PBE predicts that rhombohedral aluminum sulfide (space group R3̄c) has a volume of 17.5 A^3/atom. PBE+U gives orthorhombic VBaSi₂O₇ (space group Cmcm) a volume of 13.7 A^3/atom. MACE-MPA-0 (machine-learned potential) gives tetragonal Hf₂SrBaO₆ (space group P4/mmm) (+0.8% biaxial strain in the (001) plane) a volume of 14.7 A^3/atom. PBEsol predicts that orthorhombic W₂O₃Te₃ (space group Cmm2) (at 4 GPa) has a volume of 23.6 A^3/atom. PBEsol predicts that rhombohedral CuMo (space group R3̄m) has a volume of 13.6 A^3/atom. In experiments on Al2O3 (R-3c), the volume is 8.48 Å³/atom (diffraction). PBE predicts that Al2O3 (space group R-3) has a volume of 9.2 A^3/atom. PBE gives tetragonal WMoO₅ (space group I4mm) (at 10 GPa) a volume of 16.6 A^3/atom. PBEsol gives orthorhombic Al₄CuAu (space group Cccm) a volume of 15.8 A^3/atom. PBE+SOC gives NiAs-type barium oxide (+1% biaxial strain in the (0001) plane) a volume of 21.3 A^3/atom. GFN1-xTB (tight binding) gives TaWMo2Se8 (space group Pmm2) (+0.75% biaxial strain in the (010) plane) a volume of 19.4 A^3/atom. PBEsol predicts that trigonal Ni₂PtPdCo₂ (space group P3m1) (+1.6% uniaxial strain along [0001]) has a volume of 12.3 A^3/atom. GFN1-xTB (tight binding) predicts that rhombohedral ordered Ga₀.₂Al₀.₈P (space group R3m) has a volume of 21.6 A^3/atom. PET-OMAD-S (machine-learned potential) predicts that monoclinic ZrSi₂O₆ (space group C2) has a volume of 15.7 A^3/atom. PBE gives monoclinic Al₂GaInSb₄ (space group Cm) a volume of 31.6 A^3/atom. r2SCAN predicts that orthorhombic HfLaNO₂ (space group Pmma) (at 6 GPa) has a volume of 13.6 A^3/atom. rigid-ion Morse (force field) predicts that Sr2ZrSnO6 (space group I4/m) has a volume of 13.7 A^3/atom.